First-principles data

| Formula | System | expt. | Theory | Theoretical energy gap [eV] |
|---|---|---|---|---|
| α-BaCu2Se2 | (001) face, film 10.6 angstroms in thickness | BaCu2Se2 (Pnma): optical gap 1.8 eV (roughly, at room temperature, by optical transmission and diffuse reflectance, on a polycrystal) | r²SCAN | 0.88 |